First-principles data

crystal & space group & case & method & result & experiment \\
\hline
TaSi$_2$ & P3$_1$12, no. 151 & tungsten on the silicon site (WSi), 1/18 substitution & HISS+SOC & density of electronic states g(E) within roughly 0.4 eV on either side of the Fermi level 0.246 states/eV per atom & - \\
Pd$_5$PtSr$_4$P$_6$ & Immm, no. 71 & neutral phosphorus self-interstitial (P$_{i}$), supercell of 32 atoms & PBEsol & density of electronic states g(E) within roughly 0.4 eV on either side of the Fermi level 0.380 states/eV per atom & - \\
ordered TiTe$_{1.5}$Se$_{1.5}$ & Pm, no. 6 & - & LDA & density of electronic states g(E) within roughly 0.4 eV on either side of the Fermi level 0.317 states/eV per atom & - \\
Pd2Au16In9 & Cm & far pair & PBEsol & density of electronic states g(E) within roughly 0.4 eV on either side of the Fermi level 0.326 states/eV per atom & - \\
Zr$_2$Hf$_3$CN$_4$ & C2/m, no. 12 & - & HISS & density of electronic states g(E) within roughly 0.4 eV on either side of the Fermi level 0.226 states/eV per atom & - \\
Zr8Ga2BC & P422 & - & HSE06 & density of electronic states g(E) within roughly 0.4 eV on either side of the Fermi level 0.759 states/eV per atom & - \\
SnScY & P4/nmm, no. 129 & neutral scandium on the tin site (ScSn), supercell of 24 atoms & BLYP & density of electronic states g(E) within roughly 0.4 eV on either side of the Fermi level 1.153 states/eV per atom & - \\
Pd$_7$Rh & Fm$\bar{3}$m, no. 225 & neutral palladium vacancy (VPd) (next to 12 Pd), supercell of 32 atoms & PBEsol & density of electronic states g(E) within roughly 0.4 eV on either side of the Fermi level 1.671 states/eV per atom & - \\
Al$_2$CrTi$_3$C$_2$ & P3m1, no. 156 & neutral aluminum vacancy (VAl) (next to 6 Al, 3 Cr and 3 Ti), supercell of 32 atoms & HSE06 & density of electronic states g(E) within roughly 0.4 eV on either side of the Fermi level 0.267 states/eV per atom; spin polarization P close to the Fermi level 0.96 %; M$_{tot}$ per cell 7.807 μB; maximum local spin moment 2.217 μB & - \\
V$_9$Se$_8$ & P1, no. 1 & sulfur on the selenium site (S$_{Se}$) (site 2 of 8), 1/16 substitution & HSE06 & density of electronic states g(E) within roughly 0.4 eV on either side of the Fermi level 0.324 states/eV per atom & - \\
L12 GaFe$_3$ & - & - & r2SCAN & density of electronic states g(E) within roughly 0.4 eV on either side of the Fermi level 0.455 states/eV per atom; spin polarization P close to the Fermi level -44.74 %; maximum local spin moment 2.586 μB & GaFe3 (Fm-3m): ordered moment 1.7 μB (for Fe) \\
Ru$_7$Zr$_4$Ge$_6$ & Im$\bar{3}$m, no. 229 & neutral ruthenium vacancy (VRu) (12-fold site), supercell of 34 atoms & vdW-DF3-opt1 & density of electronic states g(E) within roughly 0.4 eV on either side of the Fermi level 0.594 states/eV per atom & - \\
Cu$_2$CaAs$_2$ & P$\bar{3}$m1, no. 164 & - & vdW-DF2 & density of electronic states g(E) within roughly 0.4 eV on either side of the Fermi level 0.656 states/eV per atom & - \\
WTa$_3$Se$_8$ & Cm, no. 8 & - & r2SCAN+D3(BJ) & density of electronic states g(E) within roughly 0.4 eV on either side of the Fermi level 0.422 states/eV per atom & - \\
TaMoS3Te & P2/m & W substituting for Mo, 1 in 4 & HISS & density of electronic states g(E) within roughly 0.4 eV on either side of the Fermi level 0.314 states/eV per atom & - \\
Mn3ZnC & Pm-3m & - & PBEsol & density of electronic states g(E) within roughly 0.4 eV on either side of the Fermi level 0.916 states/eV per atom; spin polarization P close to the Fermi level -23.17 %; maximum local spin moment 1.700 μB & ordered moment 1.6 μB (cubic, for Mn, ferromagnetic cubic phase, between 233 K and 380 K) \\